DFT results

crystal, symmetry, case, method, remark, result, experiment
scheelite-type rubidium pertechnetate, I4_1/a, -, r2SCAN meta-GGA, -, average volume per atom 18.7 Å^3/atom, volume = 18.70 Å³/atom (diffraction)
rhombohedral Mg7NiO8 (magnesium nickel oxide), R-3m, temperature: 300, Boltzmann equation in r²SCAN+U, without scattering by spins, "r2SCAN+U direction-averaged lattice thermal conductivity κ_L at 300 K 25.6 W m-1 K-1; minimum over directions of the lattice thermal conductivity κ_l at 300 K from Boltzmann transport using r2SCAN with a Hubbard U correction 16.39 W m-1 K-1; ratio of κ_ph along the most conductive direction to that along the least conductive (300 K, Boltzmann equation, r²SCAN+U) 1.84", -